First-principles data

Cs2Ba3(P2O7)2 in P212121; r2SCAN+D4; cell volume per atom 17.5 Å³ per atom; vs measured: volume 17.60 Å³/atom (296 K, diffraction)
Au2Er in I4/mmm; B3LYP; cell volume per atom 21.5 Å³ per atom; vs measured: volume 19.94 Å³/atom (diffraction)
PdK2Se10 in Pbam; DFT (r2SCAN); cell volume per atom 30.5 Å³ per atom
KAg2SbS3 in P-1; revPBE+D3; cell volume per atom 23.4 Å³ per atom; vs measured: volume 24.70 Å³/atom (293 K, diffraction)